Computed values

ordered Zr0.25Ti0.75O2 (P2/c); HSEsol; calculated band gap E_g: 4.7 eV
VMg2O4 (I41/amd); r2SCAN+U; calculated band gap E_g: 0.7 eV
Al6Be6C3Se5S4 (P1); r²SCAN; calculated band gap E_g: 2.1 eV
BaS2 (Cmce); HSE06; calculated band gap E_g: 3.0 eV [measured: BaS2 (C2/c): band gap = 2.72 eV (nanostructure, diffuse reflectance)]
Nb3La3Sr2O14 (C2); HSE06; calculated band gap E_g: 4.3 eV
BaBi4Sn4O15 (Cmc21); HSE06; calculated band gap E_g: 2.2 eV
Be3MgTe4 (P-43m); HSE06; calculated band gap E_g: 2.8 eV
Be2BaAs2 (I4/mmm); HSE06; calculated band gap E_g: 0.7 eV
NbTa2Ti4Al3O20 (Pnc2); r²SCAN; calculated band gap E_g: 2.7 eV
CdAs2 (P41212); HSE06; calculated band gap E_g: 1.5 eV [measured: CdAs2 (I4122): band gap = 1.0 eV (298 K)]
TiBe6Ge2O12 (P-1); HSE06; calculated band gap E_g: 5.9 eV
Zn3Tl2Se4 (Pmc21); HSE06; calculated band gap E_g: 1.9 eV
Ta2MgSe4 (Pnnm); HSE06; calculated band gap E_g: 0.8 eV
TiPtSi (F-43m); HSE06; calculated band gap E_g: 1.7 eV
Ga2HgS2 (R-3m); HSE06; calculated band gap E_g: 0.6 eV
WMgHoLiN4 (Pc); HSE06 (remark: 4f levels left out); calculated band gap E_g: 3.8 eV
TaHfCa2O6 (P21/c); r²SCAN; calculated band gap E_g: 0.0 eV
AlIr2ReY4CaH24 (P3m1); HSE06; calculated band gap E_g: 3.0 eV
AlAs; evGW0; calculated band gap E_g: 2.5 eV [measured: band gap = 2.16 eV]
Be2PoSe (I-42d); HSE06; calculated band gap E_g: 2.5 eV
Mo2S3 (P-1); HSE06; calculated band gap E_g: 0.1 eV
InCu2SbS4 (Cm); r2SCAN+rVV10; calculated band gap E_g: 0.7 eV
Fe2O3 (Imm2); r2SCAN+U; calculated band gap E_g: 2.7 eV [measured: Fe2O3 (hematite, R-3c): band gap = 2.2 eV (direct)]
Rb3Li4Mg4H5F10 (Cmmm), start: r²SCAN; GW (G₀W₀@r2SCAN); calculated band gap E_g: 9.6 eV
TiAlCaN3 (Cc); HSE06; calculated band gap E_g: 3.9 eV
In3GaO6 (Ia-3); HSE06; calculated band gap E_g: 2.8 eV
AgRb2AsSe4 (Fddd); HSE06; calculated band gap E_g: 1.7 eV
YOF (C2/c); HSE06; calculated band gap E_g: 6.7 eV [measured: YOF (R-3m): band gap = 7.2 eV (powder)]
ZrDyNS2 (C2/m); HSE06 (remark: 4f levels left out); calculated band gap E_g: 2.2 eV
weberite-type TaY3O7 (C2221); HSE06; calculated band gap E_g: 5.2 eV
Sn2Ca6Sr3GeS12 (P3m1); HSE06; calculated band gap E_g: 1.4 eV
Be2MgS3 (Cc); r2SCAN+rVV10; calculated band gap E_g: 3.5 eV